[BLYP] orthorhombic silicon(IV) sulfide (remark: it relaxed far from the starting structure): calculated minimum vertical gap between the valence and conduction bands = 3.62 eV
[G₀W₀@PBE] orthorhombic CsCdAuS2 in Cmme, cell and ions relaxed in r2SCAN+rVV10: calculated minimum vertical gap between the valence and conduction bands = 3.73 eV
[BLYP] wolframite indium orthotantalate in P2/c: calculated minimum vertical gap between the valence and conduction bands = 3.55 eV
[PBE0] triclinic Hg7InS6Cl5 in P-1, cell and ions relaxed in r2SCAN+rVV10: calculated minimum vertical gap between the valence and conduction bands = 3.22 eV
[r2SCAN+D3] monoclinic molybdenum(V) fluoride in C2/m (remark: D3 may have made this false): calculated minimum vertical gap between the valence and conduction bands = 0.76 eV
[DFT-HSE06] cubic perovskite caesium calcium chloride: calculated minimum vertical gap between the valence and conduction bands = 6.91 eV
[revPBE+D3] Rb2In2(Te4O10)(TeO3)2 in P-1: calculated minimum vertical gap between the valence and conduction bands = 3.04 eV
[HSEsol] orthorhombic corrosive sublimate in Pnma: calculated minimum vertical gap between the valence and conduction bands = 4.21 eV [experiment: band gap = 4.4 eV]
[BEEF-vdW] tetragonal barium dicarbide: calculated minimum vertical gap between the valence and conduction bands = 2.51 eV
[HSEsol] α-KNO3 in Pnma: calculated minimum vertical gap between the valence and conduction bands = 5.09 eV
[r2SCAN0] chalcopyrite cadmium tin diarsenide: calculated minimum vertical gap between the valence and conduction bands = 1.09 eV [experiment: band gap = 0.26 eV (chalcopyrite, 0 K)]
[SCAN] In4Se3 in Pnnm: calculated minimum vertical gap between the valence and conduction bands = 0.49 eV [experiment: band gap = 0.65 eV]
[DFT-r2SCAN] diopside (calcium magnesium disilicate): calculated minimum vertical gap between the valence and conduction bands = 5.96 eV
[DFT-HSE06] Tl2CeP2S7 in P21/c, on the r2SCAN+rVV10 structure: calculated minimum vertical gap between the valence and conduction bands = 3.13 eV
[SCAN] anduoite (ruthenium diarsenide): calculated minimum vertical gap between the valence and conduction bands = 1.01 eV
[HSE06 with spin-orbit coupling] monoclinic Bi3O4Cl in C2/c, structure relaxed at the r²SCAN level: calculated minimum vertical gap between the valence and conduction bands = 3.36 eV